Computed values

Experimentally, FeCr2S4 (Fd-3m) has a formation enthalpy of -566.8 kJ/mol (daubreelite, 298.15 K).
Q: What does r2SCAN0 give for daubréelite (FeCr2S4)?
A: The formation energy is -1.19 eV per atom.

Task: estimate the BLYP result for BaGa2Si2O8 [C2/c, No. 15].
Answer: formation energy -2.62 eV per atom

Q: What does DFT-r2SCAN give for orthorhombic SmCrO3?
A: The formation energy is -3.18 eV per atom.

Measurements on YB4 (P4/mbm) find a formation enthalpy of -261.7 kJ/mol, or -0.5425 eV/atom (UB4 type, 298 K, reaction calorimetry with Pt).
Q: What does r2SCAN+D4 give for YB4 [P4/mbm, No. 127]?
A: The formation energy is -0.68 eV per atom.

Task: estimate the MS2 result for full-Heusler Ni2NbGa.
Answer: formation energy -0.35 eV per atom

Experiment gives Os2Si3 (Pbcn) a formation enthalpy of -49.5 kcal/mol, or -0.429 eV/atom (298 K).
Task: estimate the OFR2 result for Os2Si3 [Pbcn, No. 60].
Answer: formation energy -0.41 eV per atom

When AlBr3 (P21/c) is measured, the formation enthalpy is -527.2 kJ/mol (monoclinic, 298 K).
Task: estimate the revPBE+D3 result for AlBr3 [P21/c, No. 14].
Answer: formation energy -1.04 eV per atom

Task: estimate the r2SCAN-L result for Heusler Pd2HfGa.
Answer: formation energy -0.67 eV per atom

Experimentally, PbTiO3 (P4mm) has a formation enthalpy of -1195 kJ/mol (298 K).
Q: What does PBE+D3 give for tetragonal PbTiO3 [P4mm]?
A: The formation energy is -2.35 eV per atom.

Q: What does DFT-PBE give for lacunar spinel GaV4Se8 [F-43m, No. 216]?
A: The formation energy is -0.73 eV per atom.

As measured, FePt (P4/mmm) has a formation enthalpy of -45.9 kJ/mol, or -0.238 eV per atom (give or take 0.02).
Q: What does RPBE give for fct FePt?
A: The formation energy is -0.26 eV per atom.

Measurements on FeGa3 (P42/mnm) find a formation enthalpy of -99.2 kJ/mol (powder, 298 K, direct synthesis calorimetry).
Task: estimate the revTPSS result for FeGa3 [P42/mnm].
Answer: formation energy -0.25 eV per atom

Q: What does rVV10 give for NdVO4 [I41/amd]?
A: The formation energy is -3.19 eV per atom.

Measurements on SnSe (Pnma) find a formation enthalpy of -21.5 kcal/mol (298 K).
Task: estimate the DFT-HSE06 result for α-SnSe [Pnma, No. 62].
Answer: formation energy -0.44 eV per atom

When RbClO3 (R3m) is measured, the formation enthalpy is -392.4 kJ/mol (298 K).
Task: estimate the DFT-PBEsol result for RbClO3 [R3m].
Answer: formation energy -0.83 eV per atom

Task: estimate the DFT-r2SCAN result for Cs2Hg6S7 [P42nm, No. 102].
Answer: formation energy -0.54 eV per atom

Q: What does PBE+D3 give for Cd4As2Br3 [Pa-3, No. 205]?
A: The formation energy is -0.46 eV per atom.

Task: estimate the DFT-r2SCAN result for Re4Si7 [Cm].
Answer: formation energy -0.42 eV per atom

In experiments on GdN (Fm-3m), the formation enthalpy is -331 kJ/mol (rock salt).
Q: What does DFT-HSE06 give for rocksalt GdN?
A: The formation energy is -1.60 eV per atom.

Experimentally, RuSb2 (Pnnm) has a formation enthalpy of -0.1741 eV/atom (powder, high-temperature direct synthesis calorimetry).
Task: estimate the DFT-PBEsol result for marcasite-type RuSb2.
Answer: formation energy -0.26 eV per atom

As measured, PdGa (P213) has a formation enthalpy of -143.2 kJ/mol (powder, direct synthesis calorimetry).
Q: What does B3LYP give for B20 PdGa?
A: The formation energy is -0.67 eV per atom.

Measurements on HoN (Fm-3m) find a formation enthalpy of -356 kJ/mol, or -1.84 eV/atom (rock salt).
Q: What does B3LYP give for HoN [Fm-3m, No. 225]?
A: The formation energy is -1.89 eV per atom.

Experiment gives YF3 (Pnma) a formation enthalpy of -1718.8 kJ/mol (298 K).
Task: estimate the optB86b-vdW result for β-YF3.
Answer: formation energy -4.31 eV per atom

Q: What does vdW-DF2 give for Ag5IO6 [R-3c, No. 167]?
A: The formation energy is -0.32 eV per atom.